DFT results

GGA-PBEsol gives TiNiGe (P-62m) (remark: without LO-TO splitting) a top zone-centre optical mode of 313 cm-1.
GGA-PBEsol gives Cu2SrTe2 (I4/mmm) (remark: without LO-TO splitting) a top zone-centre optical mode of 145 cm-1.
GGA-PBEsol gives beta-N4Si3 (P6_3/m) (+3.38% shear strain between [0001] and [1-100]) (remark: without LO-TO splitting) a top zone-centre optical mode of 1040 cm-1. In the lab, unstrained N4Si3 (beta, P63/m) shows a highest zone-centre phonon of 1045 cm⁻¹ (ceramic, 300 K, micro-Raman).
GGA-PBEsol predicts that 2H-CuAlO2 (P63/mmc) (-3.6% biaxial strain in the (11-20) plane) (remark: without LO-TO splitting) has a top zone-centre optical mode of 891 cm-1. Experiment gives unstrained CuAlO2 (delafossite, R-3m) a highest zone-centre phonon of 767 cm⁻¹ (powder, Raman spectroscopy).
PBEsol+SOC gives Al2PbS4 (I422) (remark: without LO-TO splitting) a top zone-centre optical mode of 497 cm-1.
GGA-PBEsol gives TiAgZn (P-6m2) (remark: without LO-TO splitting) a top zone-centre optical mode of 211 cm-1.
GFN1-xTB (tight binding) predicts that Sn7Si (R3m) (remark: without LO-TO splitting) has a top zone-centre optical mode of 323 cm-1.
SevenNet-l3i5 (machine-learned potential) predicts that CaNiPb2Rh (I-4m2) (remark: doubtful: it relaxed to a cell whose proportions differ from the given one's by over 8%; without LO-TO splitting) has a top zone-centre optical mode of 179 cm-1.
GGA-PBEsol gives NTi2Zn MAX phase (+1% biaxial strain in the (0001) plane) (remark: without LO-TO splitting) a top zone-centre optical mode of 619 cm-1.
HSE predicts that CrMn3Mo2 (R-3m) (-0.5% biaxial strain in the (0001) plane) (remark: without LO-TO splitting) has a top zone-centre optical mode of 300 cm-1.
r²SCAN predicts that Mn2Ta (I4/mmm) (remark: without LO-TO splitting) has a top zone-centre optical mode of 316 cm-1.
HSE predicts that Cd3Ga2 (P-3m1) (remark: without LO-TO splitting) has a top zone-centre optical mode of 137 cm-1.
r²SCAN predicts that ordered Mg0.2Cd0.8S (R3m) (-3.6% biaxial strain in the (11-20) plane, other dimensions held) (remark: without LO-TO splitting) has a top zone-centre optical mode of 405 cm-1.
HSE06+D3 gives Be2F3I (Cm) (remark: without LO-TO splitting) a top zone-centre optical mode of 1030 cm-1.
CHGNet 0.3.0 (machine-learned potential) gives GaV (Cmcm) (remark: without LO-TO splitting) a top zone-centre optical mode of 231 cm-1.
r²SCAN gives CaF6MgRb2 (Fm-3m) (at 4.5 GPa) (remark: without LO-TO splitting) a top zone-centre optical mode of 524 cm-1.